DFT results

Experimentally, GaN (P63mc) has a volume of 11.52 Å³/atom (diffraction). PW91 gives wurtzite GaN (space group P63mc) a volume per atom of 12 Å3/atom. Experimentally, unstrained Nb2O5 (C2/c) has a volume of 11.91 Å³/atom (diffraction). PET-OMAD-S+D3(BJ) (machine-learned potential) gives Nb2O5 (space group P21/m) (+2.4% uniaxial strain along [100]) (remark: doubtful: it relaxed to a cell whose proportions differ from the given one's by over 8%) a volume per atom of 11 Å3/atom. DFT (r2SCAN) gives Sr2TiNbO6 (space group P4/mmm) a volume per atom of 13 Å3/atom. DFT (PBEsol) predicts that Zr4CN3 (space group Pm-3m) (biaxial ε_∥ = -2.4%, (001) plane) has a volume per atom of 12 Å3/atom. PBE+D3(BJ) predicts that ZrSnS4 (space group P2/m) (uniaxial strain ε = +1% along [001]) has a volume per atom of 22 Å3/atom. PET-OMat-S (machine-learned potential) predicts that AlNbC2 (space group P3m1) has a volume per atom of 12 Å3/atom. Measurements on Bi (R-3m) find a volume of 35.38 Å³/atom (diffraction). DFT (r2SCAN) gives Bi (space group P4/nmm) (remark: doubtful) a volume per atom of 34 Å3/atom. In experiments on AgAlO2 (P63/mmc), the volume is 11.09 Å³/atom (diffraction). DFT (PBE) predicts that 2H-AgAlO2 has a volume per atom of 11 Å3/atom. PBE+U gives EuSmCuS3 (space group Pnma) a volume per atom of 23 Å3/atom. PBE+D3(BJ) predicts that SbB7N8 (space group Cm) has a volume per atom of 11 Å3/atom. SevenNet-l3i5 (machine-learned potential) predicts that Ga4Sb3Bi (space group P-4m2) has a volume per atom of 31 Å3/atom. PET-OMAD-S (machine-learned potential) predicts that Al6N5As (space group Pm) has a volume per atom of 12 Å3/atom.